DFT results

r2SCAN meta-GGA gives Cd<sub>2</sub>AlIn<sub>3</sub>Se<sub>8</sub> (space group R-3m, no. 166) an electron effective mass m* of 0.08 m_e.
r2SCAN meta-GGA gives CsLiO<sub>2</sub> (space group C2/c, no. 15) a formation energy of -1.33 eV per atom.
revTPSS predicts that Sc<sub>4</sub>P<sub>2</sub>Se<sub>3</sub> (space group C2/m, no. 12) has a calculated lowest direct bandgap of 0.838 eV.
HSE06+BSE gives Ba<sub>2</sub>ZnF<sub>6</sub> (space group I4/mmm, no. 139) (-3% biaxial strain in the (110) plane, other dimensions held) a binding energy E<sub>b</sub> of the lowest-energy direct exciton of 1.455 eV, an energy of the lowest optically active exciton of 7.432 eV and a refractive index n at 589 nm with electron-hole interaction of 1.641.
HSE06 hybrid DFT predicts that TlSbF<sub>6</sub> (space group R-3, no. 148) has a formation energy of -2.36 eV per atom.
r2SCAN+D3(BJ) predicts that C<sub>4</sub>H<sub>12</sub>Br<sub>4</sub>FeP (space group F-43m, no. 216) has a frequency of the lowest Γ-point optical mode (negative values denote imaginary frequencies) of 35.83 1/cm.
DFT (PBEsol) predicts that Ba<sub>2</sub>CaSe<sub>2</sub>F<sub>2</sub> (space group P-4m2, no. 115) (remark: doubtful) has a hole effective mass m<sub>h</sub>* harmonically averaged over directions of 1.021 m_e.
r2SCAN meta-GGA predicts that double perovskite Sr2AlTaO6 (space group Fm-3m) (+1% biaxial strain in the (110) plane) (remark: doubtful) has a hole effective mass m<sub>h</sub>* harmonically averaged over directions of 1.152 m_e.
PBEsol+SOC gives MnCuZn<sub>6</sub> (space group P4/mmm, no. 123) a calculated E<sub>gap</sub> of 0.00 eV.
r2SCAN meta-GGA gives IrO2 (space group P42/mnm) a lattice constant a of 4.487 Å, a unit-cell edge length c of 3.162 Å, a ρ of 11.70 g/cm3, a mean nearest-neighbour distance of 1.958 Å, a shortest O–X distance (X in the first shell) of 1.958 Å and a largest O–ligand distance in the first coordination shell of 1.994 Å. Experimentally, IrO2 (P42/mnm) has a = 4.49, c = 3.14 Å (rutile) and a density of 11.66 g/cm³ (tetragonal).
HSE06 hybrid DFT predicts that PtZn<sub>3</sub> (space group I4/mmm, no. 139) has a K<sub>0</sub> of 137 GPa.
r2SCAN meta-GGA gives Hg<sub>2</sub>Zn<sub>4</sub>SSe<sub>5</sub> (space group Cm, no. 8) a calculated E<sub>gap</sub> of 0.80 eV.
HSE06+D3(BJ) gives SnH<sub>3</sub>BrClF (space group Pnma, no. 62) a formation energy of -0.36 eV per atom.
SevenNet-0 (machine-learned potential) predicts that K2PbGe2Te4 (space group C2/m) has a mean atomic volume of 33.9 Å3/atom.
r2SCAN-L predicts that NbAs (space group I41md) has a mean atomic volume of 17.8 Å3/atom. In the lab, it shows a volume of 17.39 Å³/atom (diffraction).
r2SCAN meta-GGA predicts that In<sub>6</sub>P<sub>4</sub>AsSb (space group P3m1, no. 156) has a lattice constant a of 4.263 Å, a unit-cell edge length c of 21.11 Å, a ρ of 5.046 g/cm3, a mean nearest-neighbour distance of 2.596 Å, a shortest In–X distance (X in the first shell) of 2.566 Å and a largest In–ligand distance in the first coordination shell of 2.834 Å.